First-principles data

We ran MACE-MPA-0 (machine-learned potential) on Ta2Co3Ag (R-3m) and found that its energy of formation is 0.15 eV per atom. We ran r²SCAN+D4 on In3GaSb4 (R3m) and found that its density of states within about 0.2 eV of the Fermi level is 0.029 states/eV per atom. When Ru6Ir (P-3m1) ((10-10) plane strained biaxially by -0.8%) is calculated with GFN1-xTB (tight binding), the energy relative to the unstrained cell is 2.361 meV/atom and the mean in-plane stress, positive in tension is -3.887 GPa. We ran PW91 on FeCo2Pd (P4mm) ((110) plane strained biaxially by +3.6%) and found that its calculated band gap is 0.00 eV. When RbZrFeAs2 (I-4m2) (magnetic moments reversed on every other (001) plane) is calculated with DFT (PBE) (remark: doubtful: it includes the strain energy of another functional's geometry), the energy relative to the ferromagnetic start is 1.49 meV per Fe atom. When ScInAlN3 (P3m1) is calculated with DFT-LDA, the hole mass (harmonic mean over directions) is 0.680 m_e. We ran PW91 on B33 ZrNi and found that its volume is 16.8 Å³ per atom. Experiment gives it a volume of 16.65 Å³/atom (diffraction). We ran DFT (r2SCAN) on ZnCdTe2 (P-4m2) ((001) plane strained biaxially by +2.4%) and found that its volume is 32.1 Å³ per atom. We ran DFT (r2SCAN) on Hg4SSe3 (P3m1) (remark: doubtful) and found that its energy of formation is -0.22 eV per atom. When Al2TaNbS8 (C2) is calculated with DFT (r2SCAN), the calculated band gap is 1.85 eV. When CrNbCN (P4/mmm) is calculated with DFT (PBE) (remark: not the ground state), the volume is 10.2 Å³ per atom. We ran DFT (r2SCAN) on LiF and found that its calculated band gap is 10.63 eV. Measurements on it find a band gap of 13.6 eV (direct, at zone centre). When SbVSe4 (P-6m2) is calculated with PBE+D3(BJ), the density of states within about 0.2 eV of the Fermi level is 0.430 states/eV per atom, the spin polarisation near the Fermi level is -23.55 % and the largest spin moment on one atom is 0.965 μB. When ScAl3C3 (P63/mmc) is calculated with DFT (PBEsol) (remark: without LO-TO splitting), the top optical phonon is 789 cm⁻¹. We ran PBE+D3(BJ) on TaW3S7Se (P3m1) (shear strain of +4.5% between the [1-100] and [0001] directions) and found that its calculated band gap is 0.00 eV. We ran optB88-vdW on Fe6PdNi (P4/mmm) ((001) plane strained biaxially by -4.5%) and found that its density of states within about 0.2 eV of the Fermi level is 1.075 states/eV per atom, its spin polarisation near the Fermi level is -50.74 % and its largest spin moment on one atom is 2.590 μB. When In2GaN3 (I-4m2) is calculated with GFN1-xTB (tight binding), the shear modulus (Hill average) is 36.03 GPa, the Young's modulus (Hill average) is 94.56 GPa, the elastic constant C11 is 137.5 GPa, the elastic constant C12 is 46.74 GPa, the elastic constant C13 is 67.17 GPa and the elastic constant C33 is 118.0 GPa. When Gd3Co2Ni7 (R-3m) is calculated with PBE+U, the largest spin moment on one atom is 6.990 μB. When AuZn2 (I4/mmm) (in the unit cell of AuCu2) is calculated with BLYP, the density of states within about 0.2 eV of the Fermi level is 0.213 states/eV per atom and the mean Fermi velocity is 12.82 10⁵ m/s. We ran vdW-DF-cx on CO2 (P3121) (remark: doubtful: it includes the strain energy of another functional's geometry) and found that its energy relative to the P6222 structure is -179.4 meV/atom. We ran DFT (PBE) on Ba3ZrTi2O9 (Amm2) ((100) plane strained biaxially by +3%) and found that its hole mass (harmonic mean over directions) is 1.488 m_e and its mean in-plane stress, positive in tension is 3.917 GPa. We ran DFT (PBEsol) on TaTe2 (P63/mmc) and found that its density of states within about 0.2 eV of the Fermi level is 0.931 states/eV per atom. When Au3Cu3Sb2 (Pmm2) is calculated with DFT-LDA (remark: doubtful), the lattice constant b is 5.545 Å. When Ga4Se3S (P3m1) is calculated with GW (G0W0@PBE), the calculated smallest direct gap is 1.849 eV. When Bi2Te (P-3m1) (+1.5% biaxial strain in the (0001) plane, other dimensions held) is calculated with GFN1-xTB (tight binding), the energy relative to the unstrained cell is 7.135 meV/atom and the mean in-plane stress, positive in tension is 2.166 GPa. When zinc-blende CdS (F-43m) is calculated with r²SCAN+rVV10, the calculated smallest direct gap is 1.504 eV. In the lab, CdS (F-43m) shows a band gap of 2.5 eV (cubic, 298 K). We ran DFT (PBEsol) on Hf2ZrSiO8 (Cmmm) and found that its mean electron mass is 0.94 electron masses. We ran PBE+U on Ag2CoMnO4 (I-4m2) and found that its net moment is 0.96 μB per atom. When LiBiO3 (R-3c) is calculated with DFT (PBE), the volume is 12.4 Å³ per atom. When GaVO4 (P-421m) is calculated with DFT (PBEsol) (remark: doubtful), the mean electronic relative permittivity is 9.732 and the long-wavelength refractive index (mean over directions) is 3.120. When D019 Fe3Ge is calculated with MACE-MPA-0 (machine-learned potential), the energy of formation is -0.08 eV per atom. We ran DFT (r2SCAN) on alpha-Ga2O3 (R-3c) (+2% uniaxial strain along [0001]) and found that its hole mass (harmonic mean over directions) is 1.301 m_e, its energy relative to the unstrained cell is 3.661 meV/atom and its uniaxial stress, positive in tension is 6.124 GPa.